Sb7GaP4As4 (Pmm2, #25); PET-OMAD-S (machine-learned potential) (remark: without LO-TO splitting); ω_max(Γ): 271 cm^-1
tetragonal PbTiO3 (P4mm), -1.6% biaxial strain in the (110) plane; DFT (PBEsol) (remark: doubtful); average electron effective mass: 0.75 mₑ
lithium yttrium vanadium oxide LiYVO4 (P4/nmm, #129); r2SCAN meta-GGA; maximum atom-resolved spin moment: 0.930 Bohr magnetons
Co3InN (Pm-3m), on the lattice of Co3CdN; revPBE; magnetic moment per atom: 0.58 μB/atom
CrSBr (Pmmn); PBE+D2; maximum atom-resolved spin moment: 2.710 Bohr magnetons; vs measured: ordered moment = 3.09 μB (orthorhombic FeOCl-type, for Cr, 1.8 K, neutron powder diffraction)
alpha-GeTe (R3m); DFT (PBEsol); stiffness matrix element C33: 58.58 GPa; stiffness matrix element C44: 43.08 GPa
silicon dioxide (SiO2) (P6222, #180), under an applied pressure of 4 GPa; PET-OMat-S (machine-learned potential); enthalpy difference with respect to the P41212 structure: 11.95 meV per atom
B2 MgAg (Pm-3m, #221), uniaxially strained by +1.5% along [110]; PBE+SOC; lowest q = 0 optical phonon frequency ν_opt (minus sign if imaginary): 210.0 cm^-1
InAlPAs (R3m, #160), (0001) biaxial strain, ε = -2%; GFN1-xTB (tight binding); ΔE vs. the undeformed cell: 6.285 meV per atom; half-trace of the in-plane stress tensor (compression negative): -2.236 GPa
gadolinium manganese antimonide GdMn2Sb2 (P-3m1, #164), under an applied pressure of 6 GPa; r2SCAN meta-GGA; density of states at the Fermi level: 1.112 states/eV per atom; near-E_F spin polarization: -72.74 %; maximum atom-resolved spin moment: 6.876 Bohr magnetons
Co2PdNi3 (P3m1), -1.5% biaxial strain in the (0001) plane; DFT (PBEsol); out-of-plane strain ε_⊥ for the (0001) orientation: 0.954 %
WSSe, 2D form, +0.8% in-plane biaxial strain; PBE0@PBE; calculated E_g: 2.88 eV
cadmium(II) chloride (CdCl2) (R-3m, #166); r2SCAN+D3(BJ)-ATM; static ε_r: 6.4
WCTe (Cmc21, #36); r2SCAN meta-GGA (remark: doubtful: it includes the strain energy of another functional's geometry); enthalpy of formation: 0.62 eV/atom
Pt3P2Se2 (I213, #199); DFT (PBE) (remark: doubtful); cell volume per atom: 23.5 A^3/atom
A15 V3Al; DFT (PBE); theoretical density: 5.372 g/cc; nearest-neighbor distance averaged over all atoms: 2.475 Å; unit cell dimension a: 4.808 Å; average nearest-neighbor distance at the 12-coordinate Al site: 2.688 Å; vs measured: a = 4.83 Å (X-ray powder diffraction)
MgGeO2 (Pmn21, #31); SevenNet-0 (machine-learned potential) (remark: doubtful: it relaxed to a cell whose proportions differ from the given one's by over 8%); lowest q = 0 optical phonon frequency ν_opt (minus sign if imaginary): -64.71 cm^-1
GaS, sheet; PBE+D3(BJ); calculated E_g (direct): 2.758 eV
Zn2SnSiO6 (R3, #146), (0001) biaxial strain, ε = +3%; rigid-ion Morse (force field); ΔE vs. the undeformed cell: 22.76 meV per atom; half-trace of the in-plane stress tensor (compression negative): 11.30 GPa
manganese platinum arsenide MnPtAs (P42/mmc, #131); MACE-MPA-0 (machine-learned potential); stiffness matrix element C44: 23.65 GPa; VRH Poisson's ratio: 0.404; longitudinal wave velocity of the polycrystalline aggregate: 3.984 km/s; aggregate shear-wave velocity V_S: 1.596 km/s; Debye temperature from elastic constants: 204.0 K
indium gallium aluminum selenide In2GaAlSe6, 2D form, +3% in-plane biaxial strain; revPBE+D3(BJ); ionisation energy: 5.63 eV
Hf2ZrSi3N8 (P1, #1), (010) biaxial strain, ε = -1%; DFT (PBEsol); average electron effective mass: 1.09 mₑ
ordered HgTe0.75Se0.25 (P-43m, #215); PET-OMAD-S (machine-learned potential); cell volume per atom: 33.2 A^3/atom
magnesium copper selenide Mg4CuSe5 (I4/mmm, #139), (001) biaxial strain, ε = +0.75%; DFT (PBEsol); cell volume per atom: 19.6 A^3/atom